First-principles data

Crystal  Space group  System  Functional  Remark  Result  lab value
TaZrC2  R-3m  +1.2% shear strain between [0001] and [1-100]  r2SCAN+rVV10  -  electronic DOS in a window of about ±0.2 eV centered on the Fermi energy 0.277 states/eV per atom; mean magnitude of the group velocity on the Fermi surface 7.622 10⁵ m/s  -
PdInSn2  P-3m1  -2.4% biaxial strain in the (10-10) plane  revPBE  -  electronic DOS in a window of about ±0.2 eV centered on the Fermi energy 0.364 states/eV per atom; mean magnitude of the group velocity on the Fermi surface 7.884 10⁵ m/s  -
Al2IrLi  Fm-3m  -  DFT-PBEsol  -  electronic DOS in a window of about ±0.2 eV centered on the Fermi energy 0.383 states/eV per atom; mean magnitude of the group velocity on the Fermi surface 7.723 10⁵ m/s  -
VHfN2  P-6m2  on the lattice of HfTaN2  LDA+SOC  -  electronic DOS in a window of about ±0.2 eV centered on the Fermi energy 0.472 states/eV per atom; mean magnitude of the group velocity on the Fermi surface 2.900 10⁵ m/s  -
InAg  Pm  -1.6% biaxial strain in the (001) plane  DFT (r2SCAN)  -  electronic DOS in a window of about ±0.2 eV centered on the Fermi energy 0.276 states/eV per atom; strain energy Es 3.472 meV/atom; avg. in-plane stress (+ = tension) -1.684 GPa  -
SmB5P  P4mm  +2.4% uniaxial strain along [001]  DFT-PBE  -  electronic DOS in a window of about ±0.2 eV centered on the Fermi energy 1.123 states/eV per atom; near-EF spin polarization 70.90 %; maximum atom-resolved spin moment 5.494 μB; strain energy Es 1.942 meV/atom; applied uniaxial stress (σ > 0 for tension) 1.696 GPa  -
In2TeSe  P4/mmm  -  TPSS  doubtful  electronic DOS in a window of about ±0.2 eV centered on the Fermi energy 0.498 states/eV per atom; mean magnitude of the group velocity on the Fermi surface 6.731 10⁵ m/s  -
gamma′-Fe4C  -  -  DFT-PBEsol  -  electronic DOS in a window of about ±0.2 eV centered on the Fermi energy 1.015 states/eV per atom; near-EF spin polarization -73.44 %; maximum atom-resolved spin moment 3.000 μB  -
WNb2CN2  P3m1  -1.6% uniaxial strain along [0001]  DFT-PBEsol  -  electronic DOS in a window of about ±0.2 eV centered on the Fermi energy 0.217 states/eV per atom  -
TaWO4  P-6m2  +1.5% biaxial strain in the (0001) plane  DFT-PBEsol  -  electronic DOS in a window of about ±0.2 eV centered on the Fermi energy 0.478 states/eV per atom  -
SnMgAs2  R3m  +3% uniaxial strain along [0001]  DFT-PBEsol  doubtful  electronic DOS in a window of about ±0.2 eV centered on the Fermi energy 0.082 states/eV per atom  -
InAuPdZr  P4mm  on the lattice of ZrNiAuIn  DFT-PBEsol  -  electronic DOS in a window of about ±0.2 eV centered on the Fermi energy 0.550 states/eV per atom; mean magnitude of the group velocity on the Fermi surface 4.512 10⁵ m/s  -
3R-TaS2  R3m  -  optB88-vdW  -  electronic DOS in a window of about ±0.2 eV centered on the Fermi energy 0.762 states/eV per atom; mean magnitude of the group velocity on the Fermi surface 2.671 10⁵ m/s; intraband plasma frequency ωp (isotropic average) 3.005 eV; intraband plasma frequency ωp (E ∥ ab) 3.653 eV; c-axis Drude plasma frequency 0.638 eV; orientationally averaged ρλ figure of merit 16.21 10⁻¹⁶ Ω m²  TaS2 (P63/mmc): plasma energy = 2.98 eV (single crystal, in the basal plane, in-plane reflectivity)
Hf3Se5Te  -  sheet, -2.4% biaxial strain in its plane  PW91  doubtful  electronic DOS in a window of about ±0.2 eV centered on the Fermi energy 0.120 states/eV per atom  -
Nb2InC MAX phase  P63/mmc  +1.5% biaxial strain in the (11-20) plane, other dimensions held  DFT-PBEsol  -  electronic DOS in a window of about ±0.2 eV centered on the Fermi energy 0.457 states/eV per atom; strain energy Es 8.138 meV/atom; avg. in-plane stress (+ = tension) 5.844 GPa  -
AgAu3Pd4  C2/m  +3% biaxial strain in the (100) plane, other dimensions held  DFT-PBE  -  electronic DOS in a window of about ±0.2 eV centered on the Fermi energy 0.631 states/eV per atom; avg. in-plane stress (+ = tension) 7.962 GPa  -
TaMoCo6  P-6m2  -  MS2  -  electronic DOS in a window of about ±0.2 eV centered on the Fermi energy 0.842 states/eV per atom  -
CrN  P-6m2  -1.2% biaxial strain in the (11-20) plane  TPSS  -  electronic DOS in a window of about ±0.2 eV centered on the Fermi energy 0.723 states/eV per atom; mean magnitude of the group velocity on the Fermi surface 3.311 10⁵ m/s  -
Al6WNb  P4/mmm  -  optB86b-vdW  -  electronic DOS in a window of about ±0.2 eV centered on the Fermi energy 0.451 states/eV per atom  -
AuTi  Pm-3m  on the lattice of TiZn  PW91  -  electronic DOS in a window of about ±0.2 eV centered on the Fermi energy 1.276 states/eV per atom; mean magnitude of the group velocity on the Fermi surface 2.912 10⁵ m/s; near-EF spin polarization 24.89 %; maximum atom-resolved spin moment 0.611 μB  unstrained AuTi (orthorhombic Pmma): ordered moment = 0.15 μB (for Ti, neutron diffraction)
Ni2GeSi  P21/m  -  WC  -  electronic DOS in a window of about ±0.2 eV centered on the Fermi energy 0.287 states/eV per atom  -
MnAu2  I4/mmm  -1.5% biaxial strain in the (001) plane  AM05  -  electronic DOS in a window of about ±0.2 eV centered on the Fermi energy 0.308 states/eV per atom; mean magnitude of the group velocity on the Fermi surface 8.131 10⁵ m/s; near-EF spin polarization -1.39 %; maximum atom-resolved spin moment 3.736 μB; strain energy Es 3.641 meV/atom; avg. in-plane stress (+ = tension) -2.366 GPa  unstrained MnAu2 (CaC2 type, I4/mmm): ordered moment = 3 μB (for Mn)
MoZrSiN  R3m  -  DFT (LDA)  -  electronic DOS in a window of about ±0.2 eV centered on the Fermi energy 0.717 states/eV per atom; mean magnitude of the group velocity on the Fermi surface 3.179 10⁵ m/s  -
face-centered cubic Ru  -  -  revPBE  -  electronic DOS in a window of about ±0.2 eV centered on the Fermi energy 1.054 states/eV per atom; mean magnitude of the group velocity on the Fermi surface 6.950 10⁵ m/s  -
1T-TaSe2  -  -  DFT (LDA)  -  electronic DOS in a window of about ±0.2 eV centered on the Fermi energy 0.471 states/eV per atom; mean magnitude of the group velocity on the Fermi surface 5.972 10⁵ m/s  -
CrAgSeTe  R3m  -  optB88-vdW  -  electronic DOS in a window of about ±0.2 eV centered on the Fermi energy 0.471 states/eV per atom; mean magnitude of the group velocity on the Fermi surface 3.417 10⁵ m/s; near-EF spin polarization 98.65 %; maximum atom-resolved spin moment 3.177 μB  -
In2Cu2AgNi  P-6m2  at 3 GPa  rSCAN  -  electronic DOS in a window of about ±0.2 eV centered on the Fermi energy 0.303 states/eV per atom  -
TlCu2Se2  I4/mmm  +3% uniaxial strain along [100], other dimensions held  DFT (r2SCAN)  -  electronic DOS in a window of about ±0.2 eV centered on the Fermi energy 0.504 states/eV per atom; strain energy Es 4.438 meV/atom; applied uniaxial stress (σ > 0 for tension) 2.217 GPa  -
ZrHfSe4  P4/mmm  -  rSCAN  doubtful  electronic DOS in a window of about ±0.2 eV centered on the Fermi energy 0.205 states/eV per atom  -
MoTi2N3  P-3m1  at 1.5 GPa  DFT (LDA)  -  electronic DOS in a window of about ±0.2 eV centered on the Fermi energy 0.505 states/eV per atom  -
ZrNbSi2  Pmm2  on the lattice of TiNbSi2  DFT-PBE  -  electronic DOS in a window of about ±0.2 eV centered on the Fermi energy 0.527 states/eV per atom; mean magnitude of the group velocity on the Fermi surface 5.385 10⁵ m/s  -
W2N  P42/mnm  -  revPBE  -  electronic DOS in a window of about ±0.2 eV centered on the Fermi energy 0.613 states/eV per atom  -